Calculated properties

formula & symmetry & system & method & remark & result & experiment \\
\hline
SrNiBr6 & R-3 & - & r2SCAN & - & elastic stiffness constant C33 42.98 GPa; elastic stiffness constant C44 10.44 GPa; polycrystalline Poisson's ratio ν (Hill average) 0.376; longitudinal wave speed c_L in a polycrystal 2.864 km s⁻¹; transverse acoustic velocity v_T in polycrystalline form 1.277 km s⁻¹; elastic Debye temperature θ_D 139.4 K & - \\
monoclinic Hf2Sn3Se10 (hafnium tin selenide) & C2/m, No. 12 & +0.75% equibiaxial strain in (001) & rev-vdW-DF2 & - & electronic DOS in a window of about ±0.4 eV centered on the Fermi energy 0.333 states/eV per atom; E_strain 0.591 meV/atom; half-trace of the in-plane stress tensor (compression negative) 0.515 GPa & - \\
monoclinic Cd3SbI3 & Pm, No. 6 & - & PET-OMat-S (machine-learned potential) & without LO-TO splitting & highest phonon wavenumber at q = 0 (without LO–TO splitting) 184 cm-1 & - \\
Ti2NbSb & Ama2 & - & PET-OMat-S (machine-learned potential) & - & bulk modulus K 122 GPa & - \\
monoclinic Mg8Pt4Pd2ZnAu & P2/m, No. 10 & - & HSE06 & - & calculated band gap 0.00 eV & - \\
rhombohedral Ba3V2O8 (barium vanadium oxide) & R-3m, No. 166 & +1% equibiaxial strain in (0001) & GW (G0W0@r2SCAN) & - & calculated E_g (direct) 6.435 eV & unstrained Ba3V2O8 (R-3m): band gap 3.8 eV (powder, diffuse reflectance) \\
Sc3ZnS & Cmcm & - & HSE06 & - & calculated band gap 0.00 eV & - \\
monoclinic Rh6PdCu intermetallic & C2/m, No. 12 & +0.75% equibiaxial strain in (001) & PBEsol & - & electronic DOS in a window of about ±0.4 eV centered on the Fermi energy 1.358 states/eV per atom; E_strain 2.084 meV/atom; half-trace of the in-plane stress tensor (compression negative) 3.208 GPa & - \\
Ba3As2Sb & P-62m & - & PBEsol & - & elastic stiffness constant C44 18.78 GPa; polycrystalline Poisson's ratio ν (Hill average) 0.310; longitudinal wave speed c_L in a polycrystal 3.287 km s⁻¹; transverse acoustic velocity v_T in polycrystalline form 1.725 km s⁻¹; elastic Debye temperature θ_D 172.1 K & - \\
trigonal ZrMoSi2C4 & P3m1, No. 156 & ordered P3m1 structure with 20% unlike-atom pairs & r2SCAN & - & relative energy taking the P3m1 atomic ordering with 40% unlike-species pairs as zero -88.60 meV/atom & - \\
tetragonal Mg2HfGa intermetallic & P4/mmm, No. 123 & - & HSE06 & - & cell volume per atom 19.2 Å³/atom & - \\
rhombohedral HgAl4Sb4Te & R3m, No. 160 & - & r2SCANh & - & calculated E_g (direct) 1.749 eV & - \\
monoclinic BaEu2Cu6Al3 intermetallic & C2/m, No. 12 & +3.6% biaxial strain in (010), no Poisson relaxation & HSE12s & - & electronic DOS in a window of about ±0.4 eV centered on the Fermi energy 0.430 states/eV per atom; spin polarization ratio near the Fermi energy -5.93 %; largest atomic spin magnetic moment 7.017 μ_B & - \\
SrGa2P2 & P63/mmc & - & PET-OMAD-S+D3(BJ) (machine-learned potential) & - & bulk modulus K 71 GPa & - \\
monoclinic Ta5Au7 intermetallic & C2/m, No. 12 & - & MACE-MPA-0 (machine-learned potential) & - & formation energy from the elements 0.00 eV/atom & - \\
tetragonal LiNbCoAl intermetallic & P4/nmm, No. 129 & - & sX-LDA & - & calculated band gap 0.00 eV & - \\
Ti6Ge2Ta & P-62m & - & PET-MAD-S 1.6 (machine-learned potential) & - & bulk modulus K 119 GPa & - \\
Pb4SnSe3Te2 & R3m & -1.5% biaxial strain in the (11-20) plane & PET-OMat-S (machine-learned potential) & - & cell volume per atom 31.1 Å³/atom & - \\
tetragonal Ni6CoSi7 (nickel cobalt silicide) & P4/mmm, No. 123 & -0.5% equibiaxial strain in (100) & r2SCAN & - & calculated band gap 0.00 eV & - \\
orthorhombic MnFe2CoNi2 intermetallic & Pmmm, No. 47 & in the unit cell of MnFe2PtNi2 & PBEsol & - & spin polarization ratio near the Fermi energy -48.31 %; largest atomic spin magnetic moment 3.289 μ_B & - \\
rhombohedral V8Ga4BC3 & R3m, No. 160 & -0.8% equibiaxial strain in (0001) & r2SCAN & - & relative change in the (0001) interplanar spacing 0.534 % & - \\
Zn2InSb2 & Fmm2 & - & sX-LDA & - & calculated band gap 0.00 eV & - \\
Cu7Cd & Fm-3m & +1.5% uniaxial strain along [001] & r2SCAN & - & electronic DOS in a window of about ±0.2 eV centered on the Fermi energy 0.300 states/eV per atom; E_strain 0.703 meV/atom; axial stress under uniaxial loading (tensile positive) 1.061 GPa & - \\
orthorhombic TiNb3B4 (titanium niobium boride) & Pmm2, No. 25 & - & PET-OMat-S (machine-learned potential) & - & isotropic shear modulus μ (Hill approximation) 187.3 GPa; Hill-averaged Young's modulus 446.9 GPa; polycrystalline Poisson's ratio ν (Hill average) 0.193; longitudinal wave speed c_L in a polycrystal 8.528 km s⁻¹; transverse acoustic velocity v_T in polycrystalline form 5.260 km s⁻¹; elastic Debye temperature θ_D 769.0 K & - \\